Crystal; Symmetry; Case; observed; Theory; Remark; Result
BeCdO2; Pmc21; -; -; RPA@r2SCAN; -; formation energy from the elements -2.02 eV/atom
alpha-SnS; Pnma; -; a = 11.19, b = 3.98, c = 4.33 Å (295 K, synchrotron powder XRD, on the paper's own axes), density = 5.22 g/cm³ (herzenbergite); r2SCAN; -; "cell length a 11.34 Å; b 3.955 Å; lattice constant c 4.550 Å; ρ_calc 4.908 g/cm³; average nearest-neighbor distance ⟨dNN⟩ 2.638 Å; shortest Sn nearest-neighbour distance 2.638 Å"
Ta2Se; P4/nmm; +2.4% uniaxial strain along [100], other dimensions held; -; HSE06+D3(BJ); -; lowest Γ-point phonon frequency excluding acoustic modes (imaginary reported as negative) 47.17 1/cm
platinum titanium niobium sulfide (PtTiNb₂S₈); P3m1, no. 156; +2.4% biaxial strain in (0001), no Poisson relaxation; -; r2SCAN+D3(BJ); without LO-TO splitting; highest Γ-point phonon frequency 382 1/cm
ordered GaP₀.₄As₀.₄Sb₀.₂; R3m, no. 160; +1% (101̄0) biaxial strain; -; PBEsol; -; volume 23.0 Å³ per atom
Ca-Ni-Pt-Al compound CaNiPt₂Al₂; Cmmm, no. 65; -; -; PBEsol+DMFT; -; "long-time d-shell moment in the paramagnet (maximum over sites) 0.021 μB; largest instantaneous d-shell magnetic moment 0.948 μB; quasiparticle mass enhancement 1/Z 1.072"
La₄N₂S₃; C2/c, no. 15; -; -; HSE06; -; calculated Eg^dir 2.657 eV
ordered ZnSe₀.₈Te₀.₂; I4̄m2, no. 119; +1% (100) biaxial strain; -; HSEsol; -; volume 23.7 Å³ per atom
BaCuAlSi2; I-4m2; +1.6% uniaxial strain along [001]; -; HSE06; -; calculated bandgap energy 0.00 eV
MgHg3ZnS5; R3m; -; -; r2SCAN; -; hole effective mass mh* harmonically averaged over directions 0.238 m₀
strontium gallium oxide (SrGa₄O₇); C2/c, no. 15; -; a = 13.462, b = 9.22, c = 5.708 Å (powder XRD, on the paper's own axes); r2SCAN; -; "cell length a 13.49 Å; b 9.215 Å; lattice constant c 5.712 Å; ρ_calc 4.653 g/cm³; average nearest-neighbor distance ⟨dNN⟩ 1.878 Å; lattice angle β of the conventional cell 105.8 deg"
Y-Zr-Al compound YZr₃Al₈; P3m1, no. 156; -; -; r2SCAN; -; formation energy from the elements -0.59 eV/atom